First-principles data

[GGA-PBE] In4Al2P3Sb3 [Cm], +3.6% uniaxial strain along [100]: volume = 29.3 Å³/atom
[PET-OMat-S (machine-learned potential)] SnGe3 [P-3m1], biaxially strained by +1.6% in the (0001) plane: volume = 27.8 Å³/atom
[GGA-PBE] GaScO3 [R3c]: volume = 11.0 Å³/atom
[PBE+D3] CuMg [P4mm]: volume = 15.2 Å³/atom
[r2SCAN meta-GGA] M-TaYO4: volume = 12.3 Å³/atom; vs experimental value: TaYO4 (P2/c): volume 12.22 Å³/atom (diffraction)
[PET-OMat-S (machine-learned potential)] Co9Mg5P7 [P-6], +2% axial strain in the [0001] direction: volume = 12.7 Å³/atom
[PET-MAD-S 1.6 (machine-learned potential)] SnGe3Si12 [Cm], biaxially strained by +1.6% in the (100) plane: volume = 21.9 Å³/atom
[PET-OMat-S (machine-learned potential)] CoScO3 [P4mm], pressure: 3 GPa: volume = 12.1 Å³/atom
[MS2] Hf2CoNi2Si4 [Imm2]: volume = 15.2 Å³/atom
[PET-MAD-S 1.6 (machine-learned potential)] TiHfSi4 [Amm2], -0.5% axial strain in the [001] direction: volume = 15.1 Å³/atom
[rVV10] Mo2S3Te [P3m1], +0.5% axial strain in the [11-20] direction: volume = 20.3 Å³/atom
[GGA-PBE] WV [R-3m]: volume = 15.2 Å³/atom
[rigid-ion Morse (force field)] SnTiCa2O6 [I4/m]: volume = 11.9 Å³/atom
[r2SCAN meta-GGA] TaNb3O8 [Cmmm], -0.5% uniaxial strain along [001]: volume = 11.8 Å³/atom
[r2SCAN+SOC] NiAs-type SnCu [P63/mmc], -1.5% uniaxial strain along [0001]: volume = 18.4 Å³/atom; vs experimental value: unstrained SnCu (P63/mmc): volume 19.33 Å³/atom (diffraction)
[DFT-LDA] AlScO3 [P63/mmc]: volume = 10.0 Å³/atom; vs experimental value: AlScO3 (Pnma): volume 9.30 Å³/atom (diffraction)
[rVV10] trigonal Se [P3121], biaxially strained by +2% in the (0001) plane: volume = 27.5 Å³/atom; vs experimental value: unstrained Se (P3121): volume 26.10 Å³/atom (diffraction)
[PBE+D3(BJ)] MoSSe [P-6m2], biaxially strained by -0.75% in the (0001) plane: volume = 18.2 Å³/atom
[GGA-PBEsol] GaIn4As5 [R3m], pressure: 1 GPa: volume = 26.7 Å³/atom
[r2SCAN meta-GGA] WNb5C3B3 [P3m1], pressure: 7.5 GPa: volume = 11.3 Å³/atom
[PET-OMat-S (machine-learned potential)] Zn2SSe [P3m1]: volume = 21.9 Å³/atom
[GFN1-xTB (tight binding)] Mo3WS7Se [P3m1] (remark: doubtful: it relaxed to a cell whose proportions differ from the given one's by over 8%): volume = 17.8 Å³/atom
[PET-OMat-S (machine-learned potential)] Al2ScGa3N6 [P31m], biaxially strained by +0.5% in the (0001) plane: volume = 11.9 Å³/atom
[GGA-PBE] GaLaSrO4 [I4mm]: volume = 13.8 Å³/atom